When Ga2OC2N4 [Cm] is calculated with r2SCAN+rVV10, the E_f is -0.4 eV per atom.
When RbPO3 [Immm] is calculated with r²SCAN, the volume is 19 Å^3/atom. Experimentally, RbPO3 (P21/c) has a volume of 16.50 Å³/atom (diffraction).
We ran r2SCAN+U on V5Sr3O12 [Ia-3d] and found that its ρ is 4.57 g/cc and its energy above the lowest-energy combination of other phases is 32 meV/atom.
We ran r2SCAN+rVV10 on Pd2O(SO4) [P2/m] and found that its volume is 12 Å^3/atom.
We ran PET-MAD, harmonic, on a structure that the potential relaxed and DFT didn't on VTiAgO5 [Pnma] and found that its lowest Γ-point optical phonon frequency from a machine-learned potential (negative if imaginary) is 18 cm-1, its highest zone-centre mode wavenumber from an ML force field neglecting LO/TO splitting is 884 cm-1, its MLIP-predicted frequency of the softest cell-doubling mode (negative for an unstable mode) is 27 cm-1, its most negative phonon frequency (MLIP, 0 if no imaginary modes) is 0 cm-1, its highest phonon wavenumber calculated with a machine-learning force field is 923 cm-1 and its ⟨ωph⟩ (ML potential) is 344 cm-1.
We ran r²SCAN on Ru2SrTe5 [Pmn2_1] and found that its calculated energy band gap is 0.3 eV.
We ran r2SCAN+rVV10 on GeSiTe3 [P-31m] (spin polarization neglected) and found that its E_f is -0.1 eV per atom.
We ran r2SCAN+rVV10 on Bi3EuBa2Li3 [P6_3/mcm] and found that its ρ is 6.34 g/cc, its energy above the lowest-energy combination of other phases is 19 meV/atom and its atomisation energy per atom is 3.14 eV per atom.
We ran a fit to the RPA's screening (on r2SCAN's bands) on orthorhombic BaSi2 [Pnma] and found that its screening wave vector is 1.15 Å⁻¹.
We ran r²SCAN on IrGd2O5 [P-1] (remark: the magnetic order is undecided) and found that its magnetization M is 0.0 μB per atom.
We ran r²SCAN on AgCsF6 [P4_2/mcm] and found that its ρ is 3.70 g/cc, its energy above the lowest-energy combination of other phases is 28 meV/atom and its atomisation energy per atom is 2.58 eV per atom.
When CsTiF5 [Pnma] is calculated with HSE, the calculated energy band gap is 6.6 eV.
We ran r²SCAN on MnZrSi2 [Immm] and found that its volume is 15 Å^3/atom. When it is measured, the volume is 14.72 Å³/atom (diffraction).
We ran r2SCAN+rVV10 on GeSeS [Cc] and found that its magnetization M is 0.0 μB per atom.
We ran r2SCAN+rVV10 on RuSbTe4 [P2/m] and found that its ρ is 7.36 g/cc, its energy above the lowest-energy combination of other phases is 47 meV/atom, its atomisation energy per atom is 3.46 eV per atom and its N(EF) is 0.25 per eV per atom.
We ran r²SCAN on V2IrO6 [P4_2/mnm] and found that its volume is 10 Å^3/atom.
When CrLi2O3 [Fddd] (transition: Néel) is calculated with HSE06 fit to orders, Monte Carlo, the T_N (HSE06, fit to magnetic configurations) is 44 K.
When ZrC2N4 [Pbcn] is calculated with r2SCAN+rVV10, the volume is 10 Å^3/atom.
We ran r²SCAN on YCo4Si [Cmmm] and found that its volume is 14 Å^3/atom.
We ran r2SCAN+rVV10 on ScNiAg3Bi3 [Amm2] and found that its magnetization M is 0.0 μB per atom.
When SrTa2H7 [Fd-3m] is calculated with a learned potential, on a structure that the potential relaxed and DFT didn't, the V_MLIP (MLIP-relaxed geometry, not DFT-relaxed) is 9.10 Å^3/atom, the MLFF formation energy E_form of the MLFF-optimised structure without DFT re-optimisation is -0.315 eV per atom and the ML-potential decomposition energy (negative if stable, structure relaxed by the potential and not by DFT) is 10 meV/atom.
When Mg2NbN3 [Ama2] is calculated with DD-r2SCANH with spin-orbit coupling, the calculated energy band gap is 3.3 eV.
We ran r²SCAN on AgCs [Pm-3m] and found that its E_f is 0.1 eV per atom.
We ran r²SCAN on Cr2Mn2BaF12 [Pn-3m] and found that its magnetization M is 0.9 μB per atom.
We ran r2SCAN+rVV10 on ZnSnN2 [P3m1] and found that its volume is 12 Å^3/atom.
When LiAlH4 [P21212] is calculated with r²SCAN, the weight fraction released as H2 in the first step is 5.31 %.
When ScRuMoO6 [P-421m] is calculated with r²SCAN, the E_f is -2.2 eV per atom.
We ran r²SCAN on Al2Au5SrAs [P4/mmm] and found that its E_f is -0.4 eV per atom.
When CuZn3O4 [Pc] is calculated with r2SCAN+U+rVV10, the shear modulus G is 33 GPa and the E is 91 GPa.
When Cd3SeS2 [Cc] is calculated with r2SCAN+rVV10, the ρ is 5.09 g/cc, the energy above the lowest-energy combination of other phases is 4 meV/atom and the atomisation energy per atom is 2.90 eV per atom.
We ran r2SCAN+U on FeKO2 [Pnnm] and found that its E_f is -1.7 eV per atom. When FeKO2 (Pbca) is measured, the formation enthalpy is -691 kJ/mol, or -1.79 eV/atom (298 K, thermochemical tables).
We ran r²SCAN on a (130)-oriented surface of RuZr3O [Cmcm] and found that its work function φ is 3.9 eV.